Calculated properties

| formula | space group | case | theory | remark | result | lab value |
|---|---|---|---|---|---|---|
| ordered Zr0.5Ti0.5O2 | P21, monoclinic | - | PET-OMAD-S (machine-learned potential) | - | volume 10.6 Å³ per atom | - |
| GaN | - | (110) film, about 8 Å thick | r2SCAN | - | ionization potential 5.96 eV | - |
| α-zirconium(0001) slab | - | d_slab = 7.7 Å | PBEsol | - | mean distance to the nearest neighbour 3.076 Å; distance between the film's outermost nuclei 4.933 Å; shortest distance between two atoms 3.076 Å | - |
| ordered Bi2S1.5Te1.5 | C2/m, monoclinic | - | MACE-MPA-0+D3(BJ) (machine-learned potential) | - | volume 31.0 Å³ per atom | - |
| Cd3SeTe2 | Imm2 | (010) surface, 20.2 Å film | r2SCAN | - | mean distance to the nearest neighbour 2.712 Å; distance between the film's outermost nuclei 18.61 Å; shortest distance between two atoms 2.616 Å | - |
| rutile VO2 | P42/mnm | (100) surface, 9.1 Å film | PBEsol | - | mean distance to the nearest neighbour 1.827 Å; distance between the film's outermost nuclei 8.758 Å; shortest distance between two atoms 1.746 Å | - |
| ordered ZnSe0.5Te0.5 | P3m1, trigonal | I substituting for Se (site 2 of 3), substituted fraction x = 1/9 | LDA | - | substitution energy 1.18 eV | - |
| ordered Mg0.75Cd0.25 | - | thin (0001)-oriented layer, thickness ~10 Å, Pd replacing the outermost Cd atoms | WC | - | work function 3.49 eV | - |
| 2H-WSe2 | P63/mmc | neutral W-on-Se antisite, under +0.5% of biaxial strain in the (0001) plane, 24-atom cell | LDA | - | net spin moment of the cell 0.064 μB; largest spin moment on one atom 0.055 μB | - |
| YCBr | C2/m, monoclinic | neutral Br-on-C antisite, relative to the pure elements, supercell of 24 atoms | PBE+D3(BJ) | - | defect formation energy 2.61 eV | - |
| GeO2 | Pa-3 | (001) surface, 7.1 Å film | r2SCAN | - | electron affinity 6.36 eV | - |
| corundum-type Ti2O3 | R-3c | (0001) surface, 7.0 Å film | AM05 | - | work function 2.56 eV | Ti2O3 (R-3c): work function = 3.9 eV (single crystal, (10-12) face, UHV cleaved) |
| rock-salt aluminum nitride | - | - | MEAM (force field) | - | volume 8.6 Å³ per atom | AlN (P63mc): volume = 10.43 Å³/atom (diffraction) |
| ordered In0.75Ga0.25Se0.5S0.5 | P3m1, trigonal | - | PBEsol+D3(BJ) | doubtful: it includes the strain energy of another functional's geometry | energy of mixing from In2SeS and Ga2SeS in the P-6m2 structure 25.39 meV/atom | - |
| rock-salt strontium sulfide(001) slab | Fm-3m, cubic | d_slab = 12.1 Å | HSE06 | - | theoretical band gap 3.55 eV | bulk SrS (Fm-3m): band gap = 4.1 eV (298 K) |
| ReMn5Pt2 | P4/mmm, tetragonal | neutral Pt vacancy (next to 12 Mn), relative to the pure elements, supercell of 32 atoms | PET-OMat-S (machine-learned potential) | - | defect formation energy 3.27 eV | - |
| Mn2RuPtP2 | Pmn21, orthorhombic | - | PBE | - | density of states within about 0.4 eV of the Fermi level 0.431 states/eV per atom; spin polarisation near the Fermi level -22.33 %; largest spin moment on one atom 3.059 μB | - |
| ordered Hf0.5Ti0.5Si | P21/m, monoclinic | neutral Ti vacancy, calculated in a cell of 32 atoms | r2SCAN | - | density of states within about 0.4 eV of the Fermi level 0.408 states/eV per atom | - |
| α-LiAlO2 | R-3m | neutral Al vacancy, 64-atom cell | r2SCAN | - | theoretical widest gap near the Fermi level 6.866 eV; theoretical gap between filled and empty levels 0.034 eV | - |
| ordered MgAl0.5In0.5 | P2/m, monoclinic | - | PET-MAD-S 1.6 (machine-learned potential) | - | bulk modulus 51 GPa | - |
| MnP-type platinum monogermanide(100) slab | Pnma, orthorhombic | d_slab = 11.5 Å | r2SCAN | - | surface energy 1.43 J/m² | - |
| wurtzite cadmium telluride(11-20) slab | P63mc, hexagonal | d_slab = 11.5 Å | optB88-vdW | - | surface energy 0.31 J/m² | - |
| ordered W0.5Mo0.5Se0.5Te1.5 | P3m1, trigonal | neutral O interstitial, calculated in a cell of 24 atoms | rev-vdW-DF2 | - | theoretical widest gap near the Fermi level 0.249 eV; theoretical gap between filled and empty levels 0.249 eV | - |
| SrZn2Sb2 | P-3m1, trigonal | neutral Sb vacancy, calculated in a cell of 30 atoms | PBEsol | - | mean outward shift of the defect site's first shell of neighbours -0.386 Å; largest shift of a host atom 1.054 Å | - |